First-principles data

potassium ferrate(VI) in Cmcm / mBJ / calculated E$_g$: 2.5 eV
As$_2$CdMg$_2$O$_8$ in P$\bar{1}$ / AM05 / calculated minimum direct band gap: 2.781 eV
Mn$_2$NbZr in I4$_1$/amd, ferromagnetically ordered / PBEsol / net magnetic moment μ: 0.1 Bohr magnetons per atom
C$_{26}$H$_{26}$Br$_2$N$_2$Se$_3$ in P$\bar{1}$ / rVV10 / calculated minimum direct band gap: 0.848 eV
S$_4$Te$_2$Zr$_3$ in C2/m / HSE06+D3(BJ) / formation enthalpy: -1.6 eV per atom
Ba$_2$BiO$_6$Sb in R$\bar{3}$, biaxial ε$_∥$ = -1%, (0001) plane / PBEsol / photon energy at which the absorption coefficient reaches 10 μm⁻¹: 2.767 eV / R(589 nm): 19.84 % / RI at 589 nm: 2.607 / imaginary part of the refractive index at 589 nm: 0.000 / RI at 193 nm: 2.280 / imaginary part of the refractive index at 193 nm: 1.120
Ga$_2$STe$_2$ in Imm2 / LDA / harmonic average of the effective mass of holes over crystal directions: 0.384 m_e
C8O4Se2 in Pnnm / r2SCAN+D3(BJ) / unit-cell edge length a: 4.036 Å / cell parameter along the b axis: 8.894 Å / length of lattice vector c: 11.56 Å / mass per unit volume: 2.545 g/cc / nearest-neighbor distance averaged over all atoms: 1.347 Å / shortest C nearest-neighbour distance: 1.200 Å; vs expt.: a = 4.155, b = 8.943, c = 11.601 Å (crystal structure determination, on the paper's own axes)
Cl$_6$Mg$_2$Pb in P$\bar{3}$1m, sheared by +3.38% between the [1$\bar{1}$00] and [11$\bar{2}$0] axes / LAK / calculated minimum direct band gap: 4.932 eV
Al2NbB4 in Immm / PBEsol / R(589 nm): 48.62 % / RI at 589 nm: 3.160 / imaginary part of the refractive index at 589 nm: 2.701 / RI at 193 nm: 2.120 / imaginary part of the refractive index at 193 nm: 2.865
Ag$_2$SSiTe$_3$Zn in P1 / HSE06 / electron effective mass: 0.15 m_e
Li$_2$NiO$_2$ in P$\bar{3}$m1, parallel spins / SOGGA / maximum spin magnetic moment on a single atom: 1.501 Bohr magnetons